* InGaAl2N4 (space group P-42m, no. 111): GW (G0W0@PBEsol) calculated energy gap 3.09 eV
* VSn2S3Se3 (space group R3): MS-PBEl calculated energy gap 0.00 eV
* SrGeSe2 (space group Cm, no. 8): PBEsol calculated energy gap 1.17 eV
* Zn2LaCu (space group F-43m, no. 216): HSE06 calculated energy gap 0.00 eV
* NbV2C (space group Cmcm, no. 63): HSE12s calculated energy gap 0.00 eV
* BaPbTe2 (space group R3m, no. 160): LDA calculated energy gap 1.21 eV
* KNa2AsO4 (space group I-42m, no. 121): HSE06 calculated energy gap 5.44 eV
* cubic CaTiO3 (space group Pm-3m, no. 221): HSE06 calculated energy gap 3.43 eV [measured: CaTiO3 (Pnma): band gap = 3.51 eV (powder, 295 K, UV-vis)]